BiAlTe (Pnma) was studied in optB88-vdW, where its calculated E_g (direct) equals 1.05 eV.
HfNb2Cu (P4/nmm) was studied in DFT-r2SCAN, where its E_f equals -0.1 eV/atom.
Within DFT-r2SCAN, Sc6Sb2SeBr6 (P-31m) is found to have a width of the hyperbolic energy window of 0.33 eV, a chroma √(a*² + b*²) of 13, a CIELAB lightness of 46, an a* value of 12, a CIELAB yellow-blue coordinate b* of -5 and a minimum principal-axis plasma energy ħω_p,min of 0.34 eV.
Within DFT-HSE06, Bi2OSe2 (P4/nmm) is found to have a calculated bandgap energy of 1.1 eV.
Within DFT-r2SCAN, a (10-11) slab of TlAlO3 (P6_3/mmc) is found to have a surface energy per unit area of 0.9 J/m2.
Within DFT-r2SCAN, RuBeP (Pnma) is found to have a 58.4 nm reflectivity calculated with time-dependent DFT of 33.4 %, a 30.4 nm reflectivity calculated with time-dependent DFT of 0.84 %, an attenuation length at a wavelength of 58.4 nm from time-dependent DFT of 7.5 nm and an attenuation length at a wavelength of 30.4 nm from time-dependent DFT of 27.3 nm.
Within DFT-r2SCAN, the (110) surface of Rh4Be3Al (Im-3m) is found to have a surface energy per unit area of 2.4 J/m2.
Y4Si3H4Br4F10 (P-1) was studied in DFT-r2SCAN, where its calculated Kane energy parameter of the lowest vertical band-to-band transition equals 4.30 eV.
Cu2GaAlSe4 (I-42m) was studied in DFT-r2SCAN, where its calculated E_g (direct) equals 0.62 eV.
scandium oxyfluoride (R-3m) was studied in DFT-r2SCAN, where its mean atomic volume equals 11 Å^3/atom. When ScOF (P21/c) is measured, the volume is 11.46 Å³/atom (diffraction).
Tl2MoS4 (Pnma) was studied in r2SCAN+rVV10, where its mean atomic volume equals 27 Å^3/atom.
Ta2HgC (P6_3/mmc) was studied in DFT-r2SCAN, where its mean atomic volume equals 15 Å^3/atom.